Calculations on ordered Hg₀.₅Zn₀.₅Te (P3m1, #156) with rev-vdW-DF2 yield an enthalpy of formation of -0.2 eV per atom. Calculations on ordered Ba₀.₅Sr₀.₅O (Imma, #74) (ordered variant in C2/m) with DFT (PBEsol) yield an enthalpy of formation of -2.6 eV per atom. Calculations on Ga3As2Sb (P3m1) with MACE-MPA-0 (machine-learned potential) yield an enthalpy of formation of -0.3 eV per atom. Calculations on C2 Si1 Zr1 (P6₃mc, #186) with DFT (PBE) yield an enthalpy of formation of 0.0 eV per atom. With DFT (PBEsol), we obtain for Cu1 Ga1 S2 (Pmn2₁, #31) an enthalpy of formation of -0.3 eV per atom. Calculations on Hf1 O6 Pb2 Ti1 (Pmm2, #25) with WC (remark: doubtful: it includes the strain energy of another functional's geometry) yield an enthalpy of formation of -2.5 eV per atom. With PBE+D2, we obtain for Al2ScInN4 (I-4m2) an enthalpy of formation of -1.0 eV per atom. Calculations on Fe1 Pt1 (Pm3̄m, #221) with DFT (PBEsol) (remark: not the ground state) yield an enthalpy of formation of 0.0 eV per atom. Experimentally, Fe1 Pt1 (P4/mmm) has a formation enthalpy of -45.9 kJ/mol (give or take 0.02). With r2SCAN+D3(BJ), we obtain for Ag1 Au2 Sn1 (Amm2, #38) an enthalpy of formation of 0.0 eV per atom. With PBE+U, we obtain for Cr1 O7 Re1 Sr3 (I4mm, #107) an enthalpy of formation of -2.7 eV per atom. With PBE+D3(BJ), we obtain for NbSnPtS6 (Cm) an enthalpy of formation of -0.6 eV per atom. Calculations on Cr2 In4 Nb3 (P6₃/mcm, #193) with DFT (PBE) yield an enthalpy of formation of 0.4 eV per atom. Calculations on Li1 Si4 Sn2 (Amm2, #38) with DFT (LDA) yield an enthalpy of formation of 0.2 eV per atom. Calculations on Cl6 K2 Pb1 Sn1 (P4/mmm, #123) with PET-MAD-S 1.6 (machine-learned potential) yield an enthalpy of formation of -1.6 eV per atom. Calculations on GaAl2N3 (P3m1) (P3m1 order with 33% unlike pairs) with PBE+D3(BJ) (remark: doubtful: it includes the strain energy of another functional's geometry) yield an enthalpy of formation of -1.2 eV per atom. Calculations on Cu2GaAlO4 (Pc) with DFT (PBEsol) yield an enthalpy of formation of -1.6 eV per atom.